We ran DFT-PBEsol on BeAu (Pm-3m) and found that its atomic volume is 12.5 Å^3/atom. When BeAu (P213) is measured, the volume is 12.71 Å³/atom (diffraction). We ran DFT-PBE on Nb (at 6 GPa) and found that its atomic volume is 17.5 Å^3/atom. As measured, Nb (Im-3m) at ambient pressure has a volume of 17.98 Å³/atom (diffraction).